formula	space group	case	functional	result	measured
K2PdSe10	Pbam	geometry optimized at the r²SCAN+rVV10 level	G₀W₀@r2SCAN	theoretical bandgap energy 1.77 eV	-
AlB2-type B2Ta	-	-	BLYP	atomic volume 9.5 Å^3/atom	volume 8.81 Å³/atom (diffraction)
Mo2N	I41/amd	-	GGA-PBEsol	magnetic moment per atom 0.00 μ_B/atom	-
calcite-type CCoO3	-	-	vdW-DF2	bulk modulus K 111 GPa	bulk modulus 125 GPa (calcite structure, powder, 300 K, high-pressure energy-dispersive XRD)
Fe3Y	R-3m	-	revTPSS	lattice constant a 5.024 Å; unit-cell edge length c 23.950 Å	a = 5.133, c = 24.6 Å (PuNi3 type)
Heusler GeLiPd2	Fm-3m	-	BLYP	lattice constant a 6.208 Å	a = 6.008 Å (Heusler L21, 300 K, powder XRD)
orthorhombic GeS	Pnma	on the r2SCAN+rVV10 structure	G₀W₀@PBE	theoretical bandgap energy 1.68 eV	band gap 1.6 eV
BaCuFS	P4/nmm	-	PBE+D3	atomic volume 18.6 Å^3/atom	-